Simulation summary

1. BaZnCd3 in I4mm: GGA-PBEsol bulk modulus B 44 GPa
2. InGaAl2P4 in P-42m: PET-OMat-S+D3(BJ) (machine-learned potential) volume per atom 21.4 Å³ per atom
3. MgScZr2N in P4/mmm: HSE average DOS within approximately ±0.2 eV of the Fermi level 0.356 states/eV per atom
4. La3Tl3S3TeSe2 in Cm: rev-vdW-DF2 volume per atom 31.7 Å³ per atom
5. PbZn3Se4 in P-43m, on the lattice of PbZn3S4: HSE calculated VBM–CBM gap 0.87 eV
6. HgCd4Se5 in R3m: PET-MAD-S 1.6 (machine-learned potential) formation energy from the elements -0.66 eV atom⁻¹
7. AlIn5P6 in P-31m: DFT-LDA volume per atom 19.5 Å³ per atom
8. MgZn8 in I4/mmm: GGA-PBEsol calculated VBM–CBM gap 0.00 eV
9. YAlTe2 in Pm: MS-PBEl (remark: doubtful: the gap is so narrow that the bands may be crossed or inverted) calculated lowest direct bandgap 0.248 eV
10. SrCuCl4 in I4/mcm: SevenNet-l3i5 (machine-learned potential) (remark: not the ground state) lowest zone-center optical phonon frequency (negative if imaginary) 55.10 cm-1
11. GaB4N4Sb in Imm2: GGA-PBEsol volume per atom 9.2 Å³ per atom
12. Sr2ZnO3 in Imm2: GGA-PBEsol bulk modulus B 93 GPa
13. sodium sulfide in Pnma: GGA-PBEsol highest Gamma-point phonon wavenumber of the calculated cell 252.7 cm-1
14. RbNaPtC2 in P3m1: r²SCAN (remark: doubtful) total (electronic + ionic) dielectric constant 15.5
15. Mg2MnI6 in C2/m, on the lattice of Mg2CaI6: r2SCAN+rVV10 calculated VBM–CBM gap 2.52 eV
16. ZrScPd4Zn6 in I4mm: HSE calculated VBM–CBM gap 0.00 eV
17. NaLa2CsTe4 in P2/m: GGA-PBEsol (remark: doubtful) conduction-band effective mass 0.52 m₀
18. ZrAuCu4 in F-43m: r2SCAN+rVV10 average DOS within approximately ±0.2 eV of the Fermi level 0.527 states/eV per atom
19. Hf2Ru in P4/mmm: MACE-MPA-0 (machine-learned potential) volume per atom 18.6 Å³ per atom
20. HfZr2VN4 in Pmmm, on the lattice of HfZr2TiN4: GGA-PBEsol (remark: doubtful) magnetic moment per atom 0.15 μB per atom
21. LaAg5 in P6/mmm: PET-OMat-S (machine-learned potential) Hill shear modulus 20.60 GPa, E_VRH 56.14 GPa, elastic stiffness constant C11 96.48 GPa, elastic stiffness constant C12 51.34 GPa, elastic stiffness constant C13 54.05 GPa, elastic stiffness constant C33 103.0 GPa
22. AgCuAl4 in P4/mmm: MACE-MPA-0 (machine-learned potential) (remark: without LO-TO splitting) highest phonon wavenumber at q = 0 (without LO–TO splitting) 287 cm-1
23. Sr2TlInBrCl5 in P1: r²SCAN ρ 3.599 g cm⁻³, average nearest-neighbor distance 2.945 Å, unit-cell parameter a 7.736 Å, unit-cell parameter b 7.821 Å, lattice parameter c 7.890 Å, average bond length from Br to its 4 closest atoms 3.172 Å
24. wurtzite aluminum nitride in P63mc, -0.8% biaxial strain in the (11-20) plane: GLLB-SC calculated VBM–CBM gap 6.62 eV [expt.: unstrained AlN (adamantine, P63mc): band gap = 6.2 eV (300 K)]
25. Cu2As in P4/nmm: GGA-PBEsol formation energy from the elements 0.01 eV atom⁻¹
26. MgPt2Al in P4/mmm: BEEF-vdW lowest zone-center optical phonon frequency (negative if imaginary) 74.52 cm-1
27. GaCl2I in P-1, at 2 GPa: MACE-MPA-0+D3(BJ) (machine-learned potential) (remark: without LO-TO splitting) highest phonon wavenumber at q = 0 (without LO–TO splitting) 399 cm-1
28. AuRhO2 in P63/mmc: GGA-PBEsol bulk modulus B 193 GPa
29. B1 magnesium telluride: GGA-PBEsol calculated lowest direct bandgap 2.234 eV [expt.: MgTe (F-43m): band gap = 3.6 eV]
30. Zr4NiPd in I422: r2SCAN+rVV10 formation energy from the elements -0.39 eV atom⁻¹
31. MgThI6 in P-31m: HSE06+D3(BJ) elastic stiffness constant C33 51.57 GPa, elastic stiffness constant C44 4.57 GPa, VRH Poisson's ratio 0.248
32. Hg2SeTe in P3m1, +0.75% uniaxial strain along [1-100]: PET-OMAD-S (machine-learned potential) lowest zone-center optical phonon frequency (negative if imaginary) 12.65 cm-1